| compound | space group | system | theory | result | lab value |
|---|---|---|---|---|---|
| GeBi4Te7 | P-3m1 | - | DFT (LDA) | directional harmonic mean hole mass ⟨1/m_h*⟩⁻¹ 0.081 mₑ | - |
| GaBNAs | #160 | - | PET-MAD-S 1.6 (machine-learned potential) | bulk modulus 142 GPa | - |
| calcite-type GaBO₃ | - | +3% isotropic strain within the (0001) plane | DFT (PBE) | volume per atom 9.3 Å³/atom | unstrained GaBO3 (R-3c): volume 8.53 Å³/atom (100 K, diffraction) |
| CdMnC₂O₆ | #148 | at the lattice parameters of MnFeC₂O₆ | PET-OMat-S (machine-learned potential) | c44 48.51 GPa; Poisson's ratio (Voigt–Reuss–Hill average) 0.355; speed of sound (longitudinal, polycrystalline) 6.613 km/s; transverse sound velocity v_t of the polycrystalline aggregate 3.132 km/s; elastic Debye temperature θ_D 479.4 K | - |